LAK predicts that HfPbSn in No. 38 (superlattice period 1 + 1) (remark: doubtful: it includes the strain energy of another functional's geometry) has an E_form of 0.20 eV atom⁻¹.
r2SCAN predicts that CaLaSe2 in P4/mmm has an E_form of -2.24 eV atom⁻¹.
PET-OMat-S (machine-learned potential) gives La2VWN4 in P4/mmm (1 + 1 superlattice) an E_form of -1.15 eV atom⁻¹.
OFR2 predicts that Y2Cr2In in Cmmm (remark: doubtful: it includes the strain energy of another functional's geometry) has an E_form of 0.11 eV atom⁻¹.
MACE-MPA-0 (machine-learned potential) predicts that CoGaPdSr in No. 11 (superlattice period 2 + 2) has an E_form of -0.39 eV atom⁻¹.
PBEsol predicts that PdSn₄ in No. 68 has an E_form of -0.30 eV atom⁻¹. In the lab, it shows a formation enthalpy of -135 kJ/mol.
PBEsol predicts that ordered Hg₀.₅Cd₀.₅S in No. 8 has an E_form of -0.39 eV atom⁻¹.
PET-MAD-S 1.6 (machine-learned potential) predicts that Cd₃MgS₂Se₂ in No. 160 (superlattice period 2 + 2) has an E_form of -0.98 eV atom⁻¹.
RPA@r2SCAN predicts that BSc₃ in No. 166 (remark: doubtful: it includes the strain energy of another functional's geometry) has an E_form of 0.04 eV atom⁻¹.
HSE06 gives TaNb2WGa2 in P4mm (1 + 1 superlattice) (remark: doubtful: it includes the strain energy of another functional's geometry) an E_form of -0.17 eV atom⁻¹.
rVV10 predicts that an ultrathin sheet of At₂Sn has an E_form of -0.48 eV atom⁻¹.
PBEsol predicts that FeO₂Sr in No. 63 (remark: doubtful) has an E_form of -1.93 eV atom⁻¹.
LDA predicts that AsNbP in No. 8 has an E_form of -0.70 eV atom⁻¹.
rVV10 gives ordered Ta₀.₅Nb₀.₅Te₂ in No. 156 (superlattice period 2 + 2) an E_form of -0.30 eV atom⁻¹.
HSE06 gives In4HgSeTeS in P2/m (1 + 1 superlattice) (remark: doubtful: it includes the strain energy of another functional's geometry) an E_form of -0.30 eV atom⁻¹.
AM05 gives Ge₂LaPd in No. 63 (remark: doubtful: it includes the strain energy of another functional's geometry) an E_form of -0.86 eV atom⁻¹.
TM gives FeTa₂W in No. 123 (remark: doubtful: it includes the strain energy of another functional's geometry) an E_form of -0.09 eV atom⁻¹.
r2SCAN gives ordered IrSn₀.₅Ge₀.₅ in No. 51 (superlattice period 1 + 1) an E_form of -0.20 eV atom⁻¹.
RPA@r2SCAN predicts that rock-salt InSe in Fm-3m has an E_form of -0.51 eV atom⁻¹. As measured, InSe (rhombohedral, R3m) has a formation enthalpy of -118 kJ/mol (298 K).
r2SCAN predicts that RuV₃ in No. 63 has an E_form of -0.34 eV atom⁻¹.
r2SCAN predicts that GaO₄P in No. 82 has an E_form of -2.35 eV atom⁻¹. Experiment gives GaO4P (trigonal, P3121) a formation enthalpy of -1413 kJ/mol.
PET-MAD-S 1.6 (machine-learned potential) gives SnY in No. 63 an E_form of -0.87 eV atom⁻¹.
r2SCAN gives C₂NbV in No. 59 (superlattice period 4 + 4) an E_form of -0.58 eV atom⁻¹.
LAK predicts that PdNiGe in P4/nmm (remark: doubtful: it includes the strain energy of another functional's geometry) has an E_form of -0.34 eV atom⁻¹.
PET-MAD-S 1.6 (machine-learned potential) predicts that Ca₂CdGa₆Li in No. 115 (superlattice period 1 + 1) has an E_form of -0.43 eV atom⁻¹.
PBEsol gives rocksalt PbSe an E_form of -0.54 eV atom⁻¹. As measured, PbSe (Fm-3m) has a formation enthalpy of -99.6 kJ/mol, or -0.516 eV/atom.
SCAN+rVV10 gives BaSrO8 in P2/m (2 + 2 superlattice) (remark: doubtful: it includes the strain energy of another functional's geometry) an E_form of -1.12 eV atom⁻¹.
r2SCAN gives CuHfPd₂ in No. 123 an E_form of -0.50 eV atom⁻¹.
r2SCAN predicts that orthorhombic Ga₂Se₃ has an E_form of -0.70 eV atom⁻¹. Experiment gives Ga2Se3 (cubic, F-43m) a formation enthalpy of -408.8 kJ/mol (298 K).
SevenNet-0 (machine-learned potential) gives CuMnNaSe₂ in No. 156 an E_form of -0.58 eV atom⁻¹.
rSCAN predicts that Hf2Sc4CuAu in Pmmm (1 + 1 superlattice) (remark: doubtful: it includes the strain energy of another functional's geometry) has an E_form of -0.25 eV atom⁻¹.
TPSS gives CaNb₂O₆Sr in No. 123 (superlattice period 1 + 1) (remark: doubtful: it includes the strain energy of another functional's geometry) an E_form of -2.84 eV atom⁻¹.